Calculated properties

ordered Cs0.5Rb0.5Sr0.5Ca0.5As in No. 25 / SOGGA / computed band gap 0.91 eV
Hf4InGaC2 in P-6m2 / r²SCAN-L / cell volume per atom 16.9 Å³/atom
CdBiP in C2, on the lattice of CdSbP / r²SCAN / computed band gap 0.00 eV
Ag2CdGeS4 in No. 121, ε_[100] = +1%, uniaxial / B3LYP / computed lowest direct band-gap energy E_dir 1.913 eV [observed: unstrained Ag2CdGeS4 (Pna21): band gap = 2.32 eV (UV/vis/NIR diffuse reflectance)]
anosovite-type tritantalum pentanitride, +1.5% biaxial strain parallel to (010) / HSE06 / computed lowest direct band-gap energy E_dir 2.401 eV
Ga4N3As in No. 156, ε_[1-100] = +1.5%, uniaxial / r²SCAN / ⟨ε⊥⟩ -0.395 %
ordered Zn0.5Hg0.5PbS2 in No. 111 / PBEsol+U / hole eff. mass (directional harmonic avg.) 0.650 m₀
Sr2PtSe in No. 123 / r²SCAN / cell volume per atom 30.0 Å³/atom